Ge3Ta5C5Sn3 (space group P3m1, No. 156) | rev-vdW-DF2 | atomic volume: 17.8 Å^3/atom
Al5Ag (space group P2/m, No. 10) | PBE+D3 | atomic volume: 16.2 Å^3/atom
GaInCu2S4 (space group I-4, No. 82) | PBEsol | atomic volume: 19.5 Å^3/atom
LiMg (space group P-6m2), +0.75% biaxial strain in the (10-10) plane | PBEsol | atomic volume: 21.3 Å^3/atom
Al2Ga3InAs6 (space group P3m1, No. 156), +1% biaxial strain in the (11-20) plane | PBEsol | atomic volume: 24.0 Å^3/atom
Zn3Hg2SeTe4 (space group Imm2, No. 44), -3% biaxial strain in the (001) plane | PBE | atomic volume: 30.6 Å^3/atom
AlSb (space group P63/mmc), at 0.5 GPa | PET-OMat-S (machine-learned potential) | atomic volume: 23.6 Å^3/atom [experiment: AlSb (F-43m) at ambient pressure: volume 28.86 Å³/atom (diffraction)]
rock-salt tin antimonide | LDA | atomic volume: 27.6 Å^3/atom [experiment: volume 28.79 Å³/atom (diffraction)]
Ru3Hf3As2P (space group P-6, No. 174), -1.5% biaxial strain in the (11-20) plane | PBEsol | atomic volume: 15.2 Å^3/atom
TaTiO4 (space group I-4m2, No. 119), at 12 GPa | PET-OMAD-S (machine-learned potential) | atomic volume: 10.9 Å^3/atom
rutile titania, -2% biaxial strain in the (001) plane | GFN1-xTB (tight binding) | atomic volume: 9.0 Å^3/atom [experiment: unstrained TiO2 (P42/mnm): volume 10.41 Å³/atom (diffraction)]
VTaS5 (space group Pm, No. 6) | PBE | atomic volume: 22.3 Å^3/atom
CuPd3 (space group Cmmm, No. 65) | MEAM (force field) | atomic volume: 13.8 Å^3/atom
NbVO4 (space group Cmmm, No. 65), +1% uniaxial strain along [010] | PET-OMat-S (machine-learned potential) | atomic volume: 11.7 Å^3/atom
Ga4In3Sb2As5 (space group R3m, No. 160) | r2SCAN | atomic volume: 27.0 Å^3/atom
BAl2AsSb2 (space group P3m1, No. 156) | PBE | atomic volume: 24.0 Å^3/atom
B4NAs3 (space group R3m, No. 160) | MACE-MPA-0 (machine-learned potential) | atomic volume: 12.2 Å^3/atom
MgZn4O5 (space group R3m), at 20 GPa | PBE | atomic volume: 11.0 Å^3/atom
Al3BN4 (space group P-43m, No. 215) | PBEsol+D3 | atomic volume: 9.2 Å^3/atom
In2AsSb (space group P-4m2, No. 115), at 1.5 GPa | PBE | atomic volume: 31.9 Å^3/atom
tetragonal WSi2 (space group I4/mmm), -2.4% biaxial strain in the (001) plane | WC | atomic volume: 13.0 Å^3/atom [experiment: unstrained WSi2 (I4/mmm): volume 13.48 Å³/atom (diffraction)]
Al3CuCo (space group I4mm, No. 107), -2% biaxial strain in the (001) plane | PBE | atomic volume: 13.3 Å^3/atom
Nb3TaP4 (space group P3m1, No. 156) | PBEsol | atomic volume: 18.8 Å^3/atom
Mn5Ga3Al2 (space group C2/m), spins alternating (010) planes | PBE | atomic volume: 13.7 Å^3/atom